Computed values

IrSm₂K₂O₇ in R-3c; hybrid DFT (HSE06); electronic permittivity: 4.54; refractive index: 2.13; birefringence: 0.146; reflectance below the gap: 0.131; electronic polarisability: 22.4 Å³ per formula unit
TiSrN₂ in P4/nmm; DFT (r2SCAN); electronic permittivity: 7.24; ionic permittivity: 17.9; refractive index: 2.69; birefringence: 0.176; reflectance below the gap: 0.210; electronic polarisability: 9.35 Å³ per formula unit
MgCa₂AsP in Cmc2₁; hybrid DFT (HSE06); electronic permittivity: 7.27; refractive index: 2.70; birefringence: 0.009; reflectance below the gap: 0.211; electronic polarisability: 19.8 Å³ per formula unit
MnSeO₃ (manganese selenite) in P2₁/c; r2SCAN+U and HSE06; electronic permittivity: 3.32; ionic permittivity: 5.59; refractive index: 1.82; birefringence: 0.058; reflectance below the gap: 0.085; electronic polarisability: 7.54 Å³ per formula unit
brannerite-type copper metavanadate in C2/m; hybrid DFT (HSE06); electronic permittivity: 5.14; refractive index: 2.27; birefringence: 0.190; reflectance below the gap: 0.150; electronic polarisability: 13.7 Å³ per formula unit
Bi₂Sr₃BaO in I4mm; hybrid DFT (HSE06); electronic permittivity: 8.09; refractive index: 2.84; birefringence: 0.113; reflectance below the gap: 0.230; electronic polarisability: 38.3 Å³ per formula unit
WO₃ (tungsten trioxide) in P6₃cm; DFT (r2SCAN) (remark: has imaginary modes); electronic permittivity: 4.74; refractive index: 2.18; birefringence: 0.060; reflectance below the gap: 0.137; electronic polarisability: 8.00 Å³ per formula unit; highest polar longitudinal frequency: 1055 cm-1 [experiment: WO3 (P21/c): electronic permittivity 5 (300 K), refractive index 2.5 (single crystal, 298 K, mean of principal indices, modified Chaulnes method), size of the birefringence 0.42 (single crystal, 298 K, maximum birefringence, modified Chaulnes method)]
SrZrF₆ (strontium hexafluorozirconate) in Cmme; DFT (r2SCAN) (remark: has imaginary modes); electronic permittivity: 2.39; ionic permittivity: 8.21; refractive index: 1.55; birefringence: 0.012; reflectance below the gap: 0.046; electronic polarisability: 8.34 Å³ per formula unit
LaSe₂F in P-1; DFT (r2SCAN); electronic permittivity: 6.06; ionic permittivity: 6.24; refractive index: 2.46; birefringence: 0.384; reflectance below the gap: 0.178; electronic polarisability: 14.4 Å³ per formula unit
Ca3Al3TaSi2O14 in P321; DFT (r2SCAN); electronic permittivity: 3.09; ionic permittivity: 11.4; refractive index: 1.76; birefringence: 0.037; reflectance below the gap: 0.075; electronic polarisability: 26.8 Å³ per formula unit
Sr₃Te₂Se in P-3m1; r2SCAN and r2SCAN+rVV10; electronic permittivity: 5.20; ionic permittivity: 5.13; refractive index: 2.28; birefringence: 0.006; reflectance below the gap: 0.152; electronic polarisability: 29.0 Å³ per formula unit
Cs2Cu3HfF12 in R-3m; hybrid DFT (HSE06); electronic permittivity: 2.19; refractive index: 1.48; birefringence: 0.048; reflectance below the gap: 0.037; electronic polarisability: 20.4 Å³ per formula unit
AgFeS₂O₈ in C2/m; r2SCAN+U and HSE06; electronic permittivity: 3.13; ionic permittivity: 6.88; refractive index: 1.77; birefringence: 0.050; reflectance below the gap: 0.077; electronic polarisability: 15.2 Å³ per formula unit
Cs2Co3S4 in Ibam; r2SCAN and HSE06; electronic permittivity: 4.85; ionic permittivity: 3.48; refractive index: 2.20; birefringence: 0.283; reflectance below the gap: 0.141; electronic polarisability: 29.7 Å³ per formula unit
Nd3CuGeS7 in P63; DFT (r2SCAN); electronic permittivity: 7.01; ionic permittivity: 7.95; refractive index: 2.65; birefringence: 0.064; reflectance below the gap: 0.204; electronic polarisability: 41.9 Å³ per formula unit
AlGaN₂ in Pmc2₁; hybrid DFT (HSE06); electronic permittivity: 4.61; refractive index: 2.15; birefringence: 0.035; reflectance below the gap: 0.133; electronic polarisability: 5.68 Å³ per formula unit [experiment: Al0.5Ga0.5N (alloy, P63mc): electronic permittivity 4.4 (film, in the basal plane, infrared ellipsometry)]